compound & space group & system & method & remark & result & measured \\
\hline
NiMnSc2O6 & P21/c & gap: G0W0, wavelength: 413, thickness: 200 & G0W0@r2SCAN & by VASP & calculated band gap by G0W0 to which the spectrum is moved 2.83 eV & - \\
GaAl2N3 & Cm & - & G0W0@r2SCAN & - & calculated band gap by G0W0 to which the spectrum is moved 5.27 eV & GaAl2N3 (alloy, P63mc): band gap = 4.87 eV (film, optical transmittance and reflectance) \\
MgZn3Se4 & I-42m & - & G0W0@r2SCAN & - & calculated band gap by G0W0 to which the spectrum is moved 3.20 eV; calculated band gap by G0W0 3.20 eV & - \\
ZnBe$_{2}$Se$_{3}$ & Cc & - & G0W0@r2SCAN & - & calculated band gap by G0W0 to which the spectrum is moved 4.14 eV; calculated band gap by G0W0 4.14 eV & - \\
SrCd$_{3}$O$_{4}$ & Cmmm & gap: G0W0, wavelength: 589, thickness: 500 & G0W0@r2SCAN & - & calculated band gap by G0W0 to which the spectrum is moved 1.51 eV & - \\
MgGa2SiN4 & I-42m & - & G0W0@r2SCAN & - & calculated band gap by G0W0 to which the spectrum is moved 4.64 eV; calculated band gap by G0W0 4.64 eV & - \\